Simulation summary

1. K2MoO4(CO2) in #5: DFT-PBEsol density 2.52 g/cm³
2. Sr2BiTaO6 in P21/c: DFT-r2SCAN density 7.47 g/cm³, energy above competing phases 31 meV/atom, cohesive energy 5.86 eV/atom
3. MoN2H in P3m1: DFT-r2SCAN volume 9.9 Å³ per atom
4. RbMgAlF6 in #74: DFT-r2SCAN electronic permittivity 1.93
5. Na2TeO4 (sodium tellurate) in #55: DFT-HSE06 computed band gap 3.47 eV
6. Ba2PoO4 in #139: a calculation of effective masses (r2SCAN on HSE06's structure, without spin-orbit coupling) (remark: or more) hole mass in the heaviest direction 50 mₑ
7. KMg2Cd2As3 in #166: DFT-r2SCAN volume 25.7 Å³ per atom
8. NaAlF4 (sodium tetrafluoroaluminate) in #11: DFT-r2SCAN volume 11.1 Å³ per atom; vs experimental value: NaAlF4 (Cmcm): volume 11.86 Å³/atom (293 K, diffraction)